Q: What does DFT-r2SCAN give for Co₆Ge₅Al (Cmmm)?
A: The theoretical VBM–CBM gap is 0.00 eV.

Q: What does GLLB-SC give for GaSe₂ (P1)?
A: The theoretical VBM–CBM gap is 1.42 eV.

Task: estimate the HSE12s result for Fe3Mn2PdNi6 (Pmm2) (remark: doubtful: the cell isn't fully relaxed).
Answer: theoretical VBM–CBM gap 0.00 eV

Task: estimate the HSEsol result for zinc diarsenide (I4₁22).
Answer: theoretical VBM–CBM gap 1.00 eV
As measured, ZnAs2 (monoclinic, P21/c) has a band gap of 1.05 eV (exciton optical spectroscopy).

Task: estimate the DFT-HSE06 result for Zn₄Mg₆Sr (P-6m2).
Answer: theoretical VBM–CBM gap 0.00 eV

Q: What does DFT-HSE06 give for Ru₇V (Fm-3m)?
A: The theoretical VBM–CBM gap is 0.00 eV.

Task: estimate the B1WC result for selenious anhydride (Pmc2₁).
Answer: theoretical VBM–CBM gap 5.06 eV

Task: estimate the revPBE0 result for Ca₂GeS₄ (P2₁/m) (-1.2% [001] uniaxial strain).
Answer: theoretical VBM–CBM gap 4.11 eV

Task: estimate the DFT-PBEsol result for HfMgF₆ (P-31c).
Answer: theoretical VBM–CBM gap 7.65 eV

Task: estimate the HISS result for Al₄Pt₆CaSr (P6/mmm) (with the lattice vectors of SrCaPt₆Ga₄).
Answer: theoretical VBM–CBM gap 0.00 eV

Q: What does DFT-HSE06 give for BaAsF (Cmcm)?
A: The theoretical VBM–CBM gap is 0.00 eV.

Q: What does TM give for Sn₂NbS₅Se (P3m1) (-2.25% [11-20] uniaxial strain)?
A: The theoretical VBM–CBM gap is 0.00 eV.